Compound & Symmetry & Functional & Volume [Å³ per atom] & experimental value \\
\hline
NbNiB & No. 62 & DFT-r2SCAN & 10.9 & NbNiB (Cmcm): volume 11.41 Å³/atom (diffraction) \\